Simulation summary

At the MACE-MPA-0 (machine-learned potential) level, TaWCo6 (P-6m2) (-3.6% biaxial strain in the (11-20) plane) shows a volume of 11.5 Å³ per atom.
According to Tersoff (force field), rhombohedral ordered Ge₀.₆₂₅Si₀.₃₇₅ (R3m, #160) (+3% (0001) biaxial strain) has a volume of 22.6 Å³ per atom.
According to r2SCAN, trigonal ordered PbGe₀.₅Sn₀.₅ (P3m1, #156) has a volume of 35.0 Å³ per atom.
According to PET-MAD-S 1.6 (machine-learned potential), hexagonal LaCl₃ (P6₃/m, #176) has a volume of 26.9 Å³ per atom.
According to r2SCAN, HfNb3O8 (C222) has a volume of 12.5 Å³ per atom.
At the r2SCAN level, trigonal InBP₂ (P3̄m1, #164) shows a volume of 17.3 Å³ per atom.
According to SevenNet-0 (machine-learned potential), BaSi2 (P6/mmm) has a volume of 25.7 Å³ per atom. When it is measured, the volume is 26.87 Å³/atom (diffraction).
According to PBE, rock-salt SrO (Fm-3m) has a volume of 17.4 Å³ per atom. In the lab, it shows a volume of 14.99 Å³/atom (diffraction).
According to MACE-MPA-0 (machine-learned potential), hexagonal Ni₆BSn₂ (P6̄2m, #189) has a volume of 12.6 Å³ per atom.
At the GFN1-xTB (tight binding) level, monoclinic ordered NbWSe₃.₅Te₀.₅ (Cm, #8) (-1.5% (100) biaxial strain) shows a volume of 17.8 Å³ per atom.
According to SevenNet-l3i5+D3(BJ) (machine-learned potential), rhombohedral ordered Mg₀.₅Cd₀.₅SnO₃ (R3, #146) (-1.5% (112̄0) biaxial strain) has a volume of 12.1 Å³ per atom.
At the LDA level, rock-salt PbSe (Fm-3m) shows a volume of 27.0 Å³ per atom. In the lab, it shows a volume of 28.71 Å³/atom (diffraction).
At the PET-OMat-S (machine-learned potential) level, rhombohedral B₆P (R3̄m, #166) (under an applied pressure of 1.5 GPa) shows a volume of 8.7 Å³ per atom.
At the PBE level, tetragonal Sn₂Mn₄La (I4/mcm, #140) shows a volume of 18.3 Å³ per atom.
At the revPBE+D3(BJ) level, tetragonal GeO₂ (+1% (100) biaxial strain) shows a volume of 9.6 Å³ per atom. Experiment gives unstrained GeO2 (P42/mnm) a volume of 9.26 Å³/atom (diffraction).
At the PBE level, cubic GaPtMn (F4̄3m, #216) (remark: not the ground state) shows a volume of 18.1 Å³ per atom. Experiment gives GaPtMn (P63/mmc) a volume of 15.08 Å³/atom (diffraction).